trigonal MoReS₂Se₂ in P3m1; PET-OMAD-S (machine-learned potential) (remark: doubtful: it includes the strain energy of another functional's geometry); enthalpy of formation -0.54 eV atom⁻¹
tetragonal Cd₅S₂Se₂Te in I-4m2, under uniaxial strain of -4.5% in the [001] direction; PET-OMat-S (machine-learned potential); mean atomic volume 29.2 Å³/atom
tetragonal intermetallic Eu₂Cu₃Ga₅ in P-4m2; PBE+U; magnetic moment 0.00 μB per atom
Sc2Se2Te, sheet; PBEsol; CBM effective mass 0.64 mₑ
monoclinic Cd₂Si₂As₃I₃ in Cm; rev-vdW-DF2; mean atomic volume 26.9 Å³/atom
tetragonal Ga₃B₂N₅ in I-4m2, sheared by +3% between the [001] and [110] axes; PBE0; computed bandgap energy 4.98 eV
tetragonal AgV₂Sb₃ (silver vanadium antimonide) in P-4m2; PBE; electronic DOS in a window of about ±0.2 eV centered on the Fermi energy 0.536 states/eV per atom; spin polarisation near the Fermi level -6.87 %; maximum local spin moment 0.860 Bohr magnetons
γ-Cu3Sn in Fm-3m; PBEsol; computed bandgap energy 0.00 eV; vs observed: Cu3Sn (Cmcm): band gap = 0 eV (metallic, no gap)
trigonal HfZr₂N₃ (hafnium zirconium nitride) in P-3m1, under uniaxial strain of +0.75% in the [0001] direction; PBE; mean atomic volume 12.0 Å³/atom
tetragonal WTeMo₂O₁₂ in P4, ε_biax = -2.25% in the (100) plane; r2SCAN (remark: doubtful); directional harmonic mean hole mass ⟨1/mh*⟩⁻¹ 1.763 mₑ
Fe5Co2 in Fmmm; PBEsol; spin polarisation near the Fermi level -14.63 %; maximum local spin moment 2.419 Bohr magnetons
Pb5SSe2Te2 in Imm2; PBEsol; theoretical density 8.236 g/cm3; avg. NN distance rNN 3.041 Å; length of lattice vector a 4.376 Å; unit-cell parameter b 6.229 Å; c-axis length 21.91 Å; average Pb-site bond length (6 nearest neighbors) 3.106 Å
AlSb in Cmcm, +3% uniaxial strain along [010]; revPBE; electronic DOS in a window of about ±0.2 eV centered on the Fermi energy 0.429 states/eV per atom; uniaxial stress σ (positive in tension) 0.310 GPa
Mg3Al2O6 in R3m, +0.8% biaxial strain in the (0001) plane; PBE+D3 (remark: doubtful); directional harmonic mean hole mass ⟨1/mh*⟩⁻¹ 2.518 mₑ
MgSnO3 in R32; SevenNet-0 (machine-learned potential); mean atomic volume 11.7 Å³/atom
antiperovskite Co₃InN, ferromagnetic order; PBE; electronic DOS in a window of about ±0.4 eV centered on the Fermi energy 0.734 states/eV per atom; spin polarisation near the Fermi level -38.16 %; maximum local spin moment 0.888 Bohr magnetons
monoclinic SiGe in Cm; GFN1-xTB (tight binding); computed bandgap energy 0.30 eV; vs observed: Si0.5Ge0.5 (alloy, amorphous): optical gap = 1.43 eV (film, hydrogenated a-Si,Ge:H, about 50 at.% Ge, magnetron sputtered, Tauc plot)
α-Zn3P2 in P42/nmc, -0.8% uniaxial strain along [100]; SevenNet-l3i5 (machine-learned potential); energy difference ΔE with respect to the unstrained lattice 0.299 meV/atom; uniaxial stress σ (positive in tension) -0.638 GPa
Ag2In2Si in Cm; LDA; electronic DOS in a window of about ±0.2 eV centered on the Fermi energy 0.374 states/eV per atom
hexagonal CdSiN₂ in P-6m2, in the ZnSiN₂ lattice; r²SCAN+D3(BJ); electronic DOS in a window of about ±0.2 eV centered on the Fermi energy 0.339 states/eV per atom; average band velocity magnitude at EF 5.629 10⁵ m/s
monoclinic Bi₄PO₄Cl in C2/m, (001) biaxial strain, ε∥ = -3%, ε⊥ = 0; HSE06@PBE; computed minimum direct band gap 0.841 eV
rhombohedral Na₃GdBr₆ (sodium gadolinium bromide) in R3, under uniaxial strain of +1.5% in the [0001] direction; PBE; computed bandgap energy 2.23 eV
monoclinic Cu₂In₂Se₃S in C2, under uniaxial strain of +1.6% in the [010] direction; PBE (remark: doubtful); uniaxial stress σ (positive in tension) 0.679 GPa
cubic intermetallic TiTaCu₂ in Fm-3m; r2SCAN; mean atomic volume 14.6 Å³/atom
NbWSe4 in P-6m2, +1.2% biaxial strain in the (0001) plane; PBE+D3(BJ); mean atomic volume 20.8 Å³/atom
rhombohedral ZnCdGe₂O₆ in R3; HSE06; computed minimum direct band gap 3.500 eV
rhombohedral InAlO₃ (indium aluminum oxide) in R3c, ε_biax = +1% in the (0001) plane; PBE; length of lattice vector a 5.251 Å; c-axis length 13.43 Å; theoretical density 5.899 g/cm3; avg. NN distance rNN 1.962 Å; minimum first-shell distance around O 1.917 Å; longest O bond length in the first coordination shell 2.310 Å
rhombohedral intermetallic Co₃NiCu in R3m, under uniaxial strain of -0.8% in the [0001] direction; SevenNet-0 (machine-learned potential); energy difference ΔE with respect to the unstrained lattice 0.491 meV/atom; uniaxial stress σ (positive in tension) -1.765 GPa
NbW in Cmmm, +1.5% uniaxial strain along [010]; PBEsol; computed bandgap energy 0.00 eV
monoclinic Hf₂TiNiSi₄ (hafnium titanium nickel silicide) in Pm, sheared by +1.8% between the [100] and [010] axes; r2SCAN; electronic DOS in a window of about ±0.2 eV centered on the Fermi energy 0.518 states/eV per atom; energy difference ΔE with respect to the unstrained lattice 1.391 meV/atom; shear stress σs 1.576 GPa
4H-cadmium telluride in P6₃mc; PBEsol; theoretical density 5.822 g/cm3; avg. NN distance rNN 2.811 Å; length of lattice vector a 4.589 Å; c-axis length 15.01 Å; average Cd-site bond length (4 nearest neighbors) 2.812 Å; vs observed: CdTe (zincblende, F-43m): density = 5.8 g/cm³ (300 K)
trigonal W₂SSe₃ in P3m1, ε_biax = +0.75% in the (0001) plane; PET-MAD-S 1.6+D3(BJ) (machine-learned potential); mean atomic volume 20.3 Å³/atom